According to r2SCAN, Zr₇AuSr₁₆O₃₂ (space group P-1, #2) has a calculated band gap volume deformation potential of -0.12 eV and a band gap pressure coefficient of 1.0 meV per GPa.
According to r2SCAN, Mg₅In₂Ga₄O₂₄P₄ (space group C2/m, #12) has a crystallographic density D_x of 4.45 g/cc, a decomposition energy (negative if stable) of 69 meV atom⁻¹ and a cohesive energy (E_coh) of 5.17 eV atom⁻¹.
According to r2SCAN, BiMgK(001) surface (space group P4/nmm, #129) has a surface energy σ of 0.14 J/m².
At the r2SCAN level, indium mononitride(100) surface (space group P4₂/mnm, #136) shows an ionization potential (IP) of 5.24 eV.
According to r2SCAN+rVV10, the (11-20) surface of Li3Sb(OH)6Cl2 (space group R-3m) has a surface energy σ of 0.47 J/m².
At the the study of a defect (r2SCAN, against HSE06's band edges, with one trapped carrier's self-interaction removed) level, H at an interstitial site (Hᵢ) in V₂Ti₃MgSi₂O₁₆ (space group C2/m, #12) shows a defect formation energy at mid-gap under the most favorable growth conditions of -0.40 eV.
According to r2SCAN, PdRu (space group P4/nmm, #129) has a formation energy from the elements of 0.08 eV atom⁻¹.
According to r2SCAN+rVV10, Cs2(N3)I (space group P4/mbm) has a bulk modulus of 17 GPa.
According to r2SCAN+rVV10, against HSE06's band edges, Ni substituting for Cu (NiCu) in SnMgCu₂Te₄ (space group I-42m, #121) has a min(E_T − E_V, E_C − E_T) for the deepest defect level of 0.38 eV, a donor CTL below the CB minimum of 0.55 eV, an acceptor level above the VBM of 0.89 eV, a classical carrier capture barrier ΔE_b of 0.69 eV and an acceptor-related emission peak energy of 0.47 eV.
According to r2SCAN, yttrium monoaluminate (space group R-3c, #167) has a decomposition energy (negative if stable) of 26 meV atom⁻¹.
At the a hybrid's calculation of manganese's light (HSE06 ΔSCF on r2SCAN+U's structure, scaled to measurement) level, Mg₃Ca₃Te₂O₁₂ (space group Ia-3d, #230) shows a photon energy of Mn(II) emission of 2.22 eV.
According to r2SCAN+rVV10, potassium hexafluoroosmate(V) (space group R-3, #148) has a shear modulus μ of 15 GPa and a Young's modulus of 38 GPa.
At the r2SCAN level, Cs₁₁Sb₃O₁₃ (space group P1, #1) shows a V/N of 28.4 Å³ per atom.
According to r2SCAN+rVV10, CO₂Te₂F₁₂(041) surface (space group C2/m, #12) has a surface energy σ of 0.12 J/m².
Measurements on ZnAl2O4 (gahnite, Fd-3m) find a density of 4.62 g/cm³. According to HSE06, zinc aluminate (space group R3m, #160) has a calculated minimum direct band gap of 5.45 eV, a crystallographic density D_x of 4.60 g/cc and a decomposition energy (negative if stable) of 18 meV atom⁻¹.
At the r2SCAN level, CuF (space group P3121) shows a V/N of 12.2 Å³ per atom.
According to r2SCAN+rVV10, Ba₂TlF₅(10-11) surface (space group R3m, #160) has a surface energy σ of 0.37 J/m².
According to r2SCAN+rVV10, Ag₂RaGeS₄ (space group Ama2, #40) has a V/N of 24.9 Å³ per atom.
At the r2SCAN level, RuHf₁₆Zn₁₅O₄₈(110) surface (space group P1, #1) (remark: may be polar) shows a surface energy σ of 1.57 J/m².
According to r2SCAN, rubidium stannate(111) surface (space group Cmcm, #63) has a surface energy σ of 0.56 J/m².
According to r2SCAN+U, Fe₂SrO₄ (space group I422, #97) has a shear modulus μ of 27 GPa and a Young's modulus of 70 GPa.
According to r2SCAN+rVV10, ZnIn2Te4 (space group I-4) has a formation energy from the elements of -0.47 eV atom⁻¹.
At the r2SCAN level, L12 PbPt₃ shows a crystallographic density D_x of 19.19 g/cc, a decomposition energy (negative if stable) of 37 meV atom⁻¹, a cohesive energy (E_coh) of 5.08 eV atom⁻¹ and a DOS(E_F) of 0.29 per eV per atom.
At the vdW-DF-cx level, 3R-niobium(IV) selenide shows a magnetic moment per atom of 0.00 μB/atom.
At the r2SCAN level, RaGeO3 (space group R-3m) shows a bulk modulus of 122 GPa.
At the HSE06 level, Ba₄AsTe₂Br (space group Cmmm, #65) shows a calculated minimum direct band gap of 1.76 eV and a calculated E_g (with SOC) of 1.73 eV.
At the r2SCAN level, the (010) surface of Ta2Si3As (space group Cmcm) shows a workfunction of 5.16 eV.
At the r2SCAN level, Ir₄Pt₃PdNi₈O₃₂(010) surface (space group Pmm2, #25) shows a surface energy σ of 1.08 J/m².
At the r2SCAN level, NbTa₃GeC₃S(100) surface (space group C2/m, #12) (remark: on (100), next to Ge) shows an activation barrier E_a for dissociative adsorption of H₂O(g) calculated with the r2SCAN functional of 0.53 eV, a dissociation barrier of adsorbed H₂O (r2SCAN) of 0.67 eV, a transition-state energy E_TS for dissociative adsorption of H₂O (r²SCAN) of 0.53 eV and a r2SCAN final-state (FS) energy of H₂O split into neighbouring adsorbates of -0.16 eV.
According to G0W0 from r2SCAN, PbSrSeS (space group P4/mmm, #123) has a calculated minimum direct gap minus fundamental gap from G0W0, excluding exciton binding of 0.00 eV.
At the r2SCAN+rVV10 level, InZn₂LiS₄ (space group I-4, #82) shows a formation energy from the elements of -1.04 eV atom⁻¹.
According to PBEsol, Al₄GaPd₄ (space group R-3m, #166) has a bulk modulus of 149 GPa.